First-principles data

1. triclinic LaNiO4 [P-1]: r²SCAN total magnetic moment per atom 0.17 μ_B/atom
2. CuAlF5 [Immm]: HSE06 total magnetic moment per atom 0.14 μ_B/atom
3. L21 HfCo2Ga: HSE06 total magnetic moment per atom 0.73 μ_B/atom; vs measured: saturation moment per atom 0.15 μB
4. cubic Fr2CsCuF6 [Fm-3m], using the Fr2CsAgF6 cell parameters: LAK total magnetic moment per atom 0.20 μ_B/atom